Computed values

* Ti₂FeIr in Fm3̄m, #225, (110) face, 6.4 Å thick film: rMS-RPBEl (remark: doubtful) net moment 0.1 μB/atom
* MgPbSnS₃ in P3m1, #156, (112̄0) face, 5.9 Å thick film: DFT (PBEsol) electron affinity 4.0 eV
* Mg₇CoGe₆O₂₁ in P1, #1, distant dopant pair: HSE06 hybrid DFT (remark: doubtful) calculated widest gap near the Fermi level 2.852 eV
* PtNi₄ in I4/m, #87, (110) face, 4.0 Å thick film: rMS-RPBEl density of states within about 0.2 eV of the Fermi level 1.239 states/eV per atom, spin polarisation near the Fermi level -58.37 %, largest spin moment on one atom 0.956 μB
* Ni₃Sn in P6₃/mmc, #194, (101̄0) face, 4.5 Å thick film: HSE06 hybrid DFT calculated band gap 0.0 eV; vs measured: bulk Ni3Sn (P63/mmc): band gap = 0 eV (a metal, no gap)
* SnGe₁₁ in R3, #146, neutral point defect Ge_Sn, 48-atom host supercell, Sn-rich regime: DFT-LDA (remark: doubtful: it includes the strain energy of another functional's geometry) defect formation energy -0.1 eV
* Hf4TaSb4 in I4/m: DFT (PBEsol) energy of formation -0.4 eV/atom
* Y2ScGaN4 in C2/m, neutral Y interstitial, 32-atom cell, from the pure elements: r2SCAN meta-GGA (remark: doubtful) defect formation energy 3.7 eV
* ZrS₂I₂ in C2/m, #12: MACE-MPA-0+D3(BJ) (machine-learned potential) shear modulus (Hill average) 9.06 GPa, Young's modulus (Hill average) 23.24 GPa, Poisson's ratio (Hill average) 0.283
* Nb₄SbSe₈ in F4̄3m, #216, (001) face, 5.3 Å thick film: HISS work function 5.3 eV
* InGaAl₄P₂As₄ in C2/m, #12: HSE06 hybrid DFT (remark: doubtful: it includes the strain energy of another functional's geometry) energy of mixing from GaAl2PAs2 and InAl2PAs2 in the Immm structure -0.769 meV/atom
* WPd3Au in Cm: DFT (PBEsol) density of states within about 0.4 eV of the Fermi level 0.459 states/eV per atom, energy of mixing from WPd4 and WAu4 in the I4/m structure -86.55 meV/atom
* MoBiF₆ in R3̄, #148, neutral point defect Mo_Bi, 32-atom supercell: RS-DDH calculated widest gap near the Fermi level 4.586 eV, calculated gap between filled and empty levels 4.586 eV, net spin moment of the cell 15 μB, largest spin moment on one atom 2.081 μB
* Co₃Si in Cmcm, #63, (001) face, 10.9 Å thick film: HSE06 hybrid DFT (remark: doubtful: it includes the strain energy of another functional's geometry) surface energy 0.9 J/m2
* orthorhombic BaSi₂, point defect Na_Si (site 2 of 3), on 1 of 16 sublattice sites: DFT-LDA (remark: doubtful: the moment doesn't fit the electron count, so bands are partly filled on this k-mesh) net spin moment of the cell 0.699 μB, largest spin moment on one atom 0.061 μB
* Sn₃Si₅CGe₇ in Cm, #8, neutral point defect v_Ge (site 1 of 7), 48-atom supercell: DFT (PBEsol) density of states within about 0.4 eV of the Fermi level 0.165 states/eV per atom